Calculations on antiperovskite GaFe3C (treated as non-magnetic) with GGA-PBE yield a volume of 10.4 A^3/atom.
With GGA-PBEsol, we obtain for a 2D sheet of BiSb5Se9 (εyy = +2.4%, other strain components zero, y in-plane and ⊥ shortest lattice vector) an E_strain of 3.394 meV per atom and a uniaxial stress (tension positive) of 1.627 N/m.
With GGA-PBE, we obtain for Te3MoO12 (R-3) ((0001) in-plane biaxial strain of +0.5%) an out-of-plane strain normal to (0001) of -0.357 %.
Calculations on monoclinic TaBiBa2O6 ((100) in-plane biaxial strain of -1.5%) with GGA-PBEsol yield an E_strain of 6.856 meV per atom and an average in-plane stress (σxx + σyy)/2 (tensile > 0) of -4.553 GPa.
Calculations on Al2TiLaO6 (P4/mmm) with optB88-vdW yield a total magnetic moment per atom of 0.10 Bohr magnetons per atom.
With GGA-PBE, we obtain for WCoSi (Amm2) (-0.8% uniaxial strain along [010]) a lattice parameter along the a axis of 7.580 angstrom, a lattice parameter b of 4.805 angstrom, a unit-cell edge length c of 8.109 angstrom, a density of 12.18 g/cm³, an average nearest-neighbor distance of 2.422 angstrom and a min. Co–1NN distance of 2.254 angstrom.
With DFT-LDA, we obtain for PbGe (F-43m) (remark: without LO-TO splitting) a highest Γ-point phonon frequency of 186 1/cm.
Calculations on VCoO4 (Cmmm) with MACE-MPA-0 (machine-learned potential) yield an incompressibility of 110 GPa.
With PBE+D3(BJ), we obtain for NbS2 (P-3m1) an electronic DOS in a window of about ±0.2 eV centered on the Fermi energy of 0.543 states/eV per atom and a Fermi velocity averaged over the Fermi surface of 4.814 10⁵ m/s.
With Stillinger-Weber (force field), we obtain for ordered ZnS0.5Te0.5 (P3m1) a min. optical phonon freq. at Γ (imag. as negative) of 84.87 1/cm.
With r²SCAN, we obtain for GeBi2Sb2Te7 (P3m1) (remark: doubtful: it includes the strain energy of another functional's geometry) a formation energy per atom of -0.16 eV/atom.
Calculations on Li2O (Fm-3m) (ε_biax = +2% in the (111) plane, all other strains zero) with r²SCAN yield an average nearest-neighbor distance of 1.987 angstrom, a min. O–1NN distance of 1.987 angstrom and a longest O bond length in the first coordination shell of 2.008 angstrom.
With DFT-LDA, we obtain for simple cubic Bi (initial space group: Pm-3m) (remark: doubtful) an electronic DOS in a window of about ±0.4 eV centered on the Fermi energy of 0.580 states/eV per atom.
Calculations on BiCuK2Br6 (Fm-3m) (at 1 GPa) with PET-MAD-S 1.6 (machine-learned potential) yield a min. optical phonon freq. at Γ (imag. as negative) of -43.76 1/cm.
With GGA-PBE, we obtain for WZrHf2C4 (C2/m) a formation energy per atom of -0.74 eV/atom.
Calculations on La2CaS4 (I-42d) ((001) in-plane biaxial strain of -1%) with GGA-PBEsol yield an out-of-plane strain normal to (001) of 0.680 %.
Calculations on NiMnBa4O6 (Cc) with PBE+U yield a formation energy per atom of -2.46 eV/atom.
As measured, CoMnGe (hexagonal Ni2In-type, P63/mmc) has an ordered moment of 2.4 μB (for Mn, NMR). Calculations on CoMnGe (P63/mmc) ((0001) in-plane biaxial strain of -1%) with GGA-PBEsol yield an electronic DOS in a window of about ±0.2 eV centered on the Fermi energy of 0.810 states/eV per atom, a spin polarisation of the electronic states near the Fermi level of -13.03 %, a largest on-site spin moment of 2.437 Bohr magnetons, an E_strain of 3.814 meV per atom and an average in-plane stress (σxx + σyy)/2 (tensile > 0) of -4.993 GPa.
Calculations on Mn4SiO7 (P63) with PBE+U yield a largest on-site spin moment of 4.600 Bohr magnetons.
With r²SCAN, we obtain for Hf2LaNaO6 (P4/mmm) a computed Eg^dir of 4.351 eV.
Calculations on C15 Ni2Lu (ε_[001] = -0.8%, uniaxial) with GGA-PBE yield an electronic DOS in a window of about ±0.2 eV centered on the Fermi energy of 0.678 states/eV per atom, an E_strain of 0.398 meV per atom and a uniaxial stress (tension positive) of -0.897 GPa.
Calculations on ordered Sn0.5Ge0.5S (Pmn21) (shear strain of +4.5% between the [001] and [010] directions) with DFT-LDA (remark: doubtful: the k-points may have missed a band edge, or a crossing of bands) yield an electron band mass of 0.29 m₀.
In the lab, Ta2O5 (Pmmm) shows a volume of 12.73 Å³/atom (diffraction). With DFT-LDA, we obtain for Ta2O5 (Pmm2) a volume of 11.9 A^3/atom.
Calculations on ZrHfSrBaO6 (F-43m) with r²SCAN yield an electron band mass of 0.51 m₀.
With GGA-PBEsol, we obtain for HfZrPb2O6 (Pmm2) (remark: doubtful) a reciprocal of the direction-averaged inverse hole effective mass of 0.566 m₀.
Calculations on CuCdO2 (R3m) (ε_[0001] = -0.5%, uniaxial) with optB86b-vdW (remark: doubtful) yield a volume of 13.8 A^3/atom.
Calculations on Al3Ga3N4P2 (Amm2) with PBE+D3(BJ) yield a density of 4.040 g/cm³, an average nearest-neighbor distance of 2.011 angstrom, a lattice parameter along the a axis of 4.207 angstrom, a lattice parameter b of 3.424 angstrom, a unit-cell edge length c of 23.28 angstrom and an avg. 1NN shell distance (Ga site) of 2.049 angstrom.
With Stillinger-Weber (force field), we obtain for ordered ZnSe0.5S0.5 (P-4m2) ((001) in-plane biaxial strain of +1%) (remark: without LO-TO splitting) a highest Γ-point phonon frequency of 436 1/cm.
With PET-OMat-S (machine-learned potential), we obtain for TaMnC2 (Amm2) a min. optical phonon freq. at Γ (imag. as negative) of -78.16 1/cm.
Calculations on PbGeAs2 (R3m) with DFT-LDA (remark: doubtful: it includes the strain energy of another functional's geometry) yield a formation energy per atom of 0.17 eV/atom.
Calculations on Nb2MgSrO6 (P4/mmm) with GGA-PBEsol yield a volume of 12.9 A^3/atom.
With GGA-PBE, we obtain for Li2PtH4 (I4/mmm) a computed band gap of 1.85 eV.